[LDA] PtS2 (P-3m1, No. 164), Cl_S, (0001)-oriented, in-plane biaxial strain of -0.8%, 1 of 18 sites doped (remark: doubtful): net spin moment of the cell = 0.001 μB, largest spin moment on one atom = 0.000 μB
[PBE+D3(BJ)] 3C-SiC (F-43m, No. 216), (110)-oriented surface, H-capped slab of thickness 7.7 Å: ionization potential = 5.1 eV
[PBEsol] BeTiCTe (R3m, No. 160): formation energy = 0.3 eV/atom
[PBEsol] Sm2O2Te (I4/mmm, No. 139): density of states within about 0.2 eV of the Fermi level = 3.036 states/eV per atom, spin polarisation near the Fermi level = 96.43 %, largest spin moment on one atom = 5.116 μB
[PW91] Ga2Al3As2Sb3 (Cm, No. 8), (010)-oriented surface, 6.4 Å thick film: computed band gap = 0.2 eV
[PBEsol] InGaO3 (R3c, No. 161): lattice constant a = 5.261 Å, lattice constant c = 13.80 Å, density = 7.003 g/cm³, mean distance to the nearest neighbour = 1.978 Å, mean distance from Ga to its 6 nearest neighbours = 2.023 Å
[r2SCAN] ordered MgSe0.25Te0.75 (P-4m2, No. 115), Cl_Se, 1 in every 4 substituted (remark: doubtful): net spin moment of the cell = 0.172 μB, largest spin moment on one atom = 0.005 μB
[HSE06@PBE] ordered GeS0.5Se0.5 (Pmc21, No. 26), 2D slab, 2 ML (remark: doubtful): ionization potential = 4.9 eV [experimental value: GeS0.5Se0.5 (alloy, Pnma): ionisation energy = 5.6 eV (XPS)]
[SCAN] In2AsSb (P3m1), (11-20) surface, 8.9 Å film: ionization potential = 5.0 eV
[PBEsol] SnGeSTe (R3m, No. 160): lattice constant a = 4.106 Å, lattice constant c = 20.47 Å, density = 5.852 g/cm³, mean distance to the nearest neighbour = 2.788 Å, shortest distance between two atoms = 2.745 Å
[PBE] SnGe2SeTe2 (P3m1, No. 156): lattice constant a = 4.239 Å, lattice constant c = 10.94 Å, density = 5.837 g/cm³, mean distance to the nearest neighbour = 2.861 Å, shortest distance between two atoms = 2.856 Å
[PBE+D3(BJ)] BiSbSe3 (Cm, No. 8), 2D slab, 2 ML (remark: doubtful): electron affinity = 5.0 eV